Computed values

In the lab, Li2O (Fm-3m) shows a volume of 8.18 Å³/atom (diffraction). We ran HSE06 on antifluorite Li2O and found that its volume per atom is 7.9 A^3/atom.

We ran PET-OMat-S (machine-learned potential) on B1 C1 K1 (No. 187) and found that its volume per atom is 11.7 A^3/atom.